DFT results

hybrid DFT (HSE06) run on InGaAlP3 in P3m1, on the lattice of InGaAlAs3 finished: calculated band gap = 1.5 eV
DFT (PBEsol) run on ZnGa2Se4, sheet, on the lattice of ZnGa2S4 finished: calculated band gap = 0.7 eV
HSE06@PBE run on GeSi3O8 in C2/m, +1% biaxial strain in the (100) plane finished: calculated band gap = 5.7 eV
AM05 run on titanium dioxide in P6422, #181 finished: calculated band gap = 3.4 eV [observed: TiO2 (phase not stated): band gap 3.0 eV (298 K)]
DFT (PBE) run on BYNO in P4/mmm, #123, P4/mmm order with 67% unlike pairs finished: calculated band gap = 2.3 eV [observed: Ba2YNbO6 (Fm-3m): band gap 3.8 eV (powder, diffuse reflectance)]
DFT (PBEsol) run on ZrTiSe4 in P-4m2, #115, at 1 GPa finished: calculated band gap = 0.0 eV
DFT (r2SCAN) run on antifluorite sodium sulfide in Fm-3m, #225, +1.6% biaxial strain in the (001) plane finished: calculated band gap = 3.0 eV
DFT (PBE) run on B1 calcium selenide finished: calculated band gap = 2.1 eV [observed: band gap 3.85 eV (NaCl structure, 2 K, indirect, X-Gamma)]